We ran MACE-MPA-0+D3(BJ) (machine-learned potential) on SrSnO3 (#127) (biaxially strained by -0.75% in the (001) plane) and found that its average volume per atom is 13.3 Å^3/atom. In experiments on unstrained SrSnO3 (Pnma), the volume is 13.07 Å³/atom (diffraction).

When ordered Hf0.5Ti0.5N (#59) (biaxially strained by +1.5% in the (001) plane) is calculated with PET-OMat-S (machine-learned potential), the average volume per atom is 11.0 Å^3/atom.

We ran r2SCAN+D3(BJ) on 3R-GaSe and found that its average volume per atom is 24.5 Å^3/atom. As measured, GaSe (P63/mmc) has a volume of 24.24 Å³/atom (diffraction).

When BaLa2TiO6 (#155) (pressure: 8 GPa) is calculated with DFT-PBE, the average volume per atom is 16.4 Å^3/atom.

When ordered Ta0.5Nb0.5Ru (#123) (biaxially strained by -0.8% in the (001) plane) is calculated with DFT-PBEsol, the average volume per atom is 15.5 Å^3/atom.

When AgCrSeTe (R3m) (+1.5% biaxial strain in the (0001) plane) is calculated with DFT-PBEsol, the average volume per atom is 22.8 Å^3/atom.

When ordered Cd0.5Mg0.5S0.5Se0.5 (#156) is calculated with MACE-MPA-0 (machine-learned potential), the average volume per atom is 26.7 Å^3/atom.

When CoNi2Si6 (Immm) (-0.5% biaxial strain in the (001) plane) is calculated with DFT (LDA), the average volume per atom is 12.4 Å^3/atom.

When InGa2N3 (#156) is calculated with PET-MAD-S 1.6+D3(BJ) (machine-learned potential), the average volume per atom is 12.6 Å^3/atom.

When cuprite (Cu2O) (biaxially strained by +1.2% in the (111) plane) is calculated with SevenNet-0+D3(BJ) (machine-learned potential), the average volume per atom is 12.6 Å^3/atom. As measured, unstrained Cu2O (Pn-3m) has a volume of 12.96 Å³/atom (diffraction).

We ran SCAN on Li2RhScO4 (#164) (remark: doubtful: the cell isn't fully relaxed) and found that its average volume per atom is 12.1 Å^3/atom.

We ran DFT-PBEsol on Li2NbBiO6 (#146) (biaxially strained by -1% in the (0001) plane) and found that its average volume per atom is 12.5 Å^3/atom.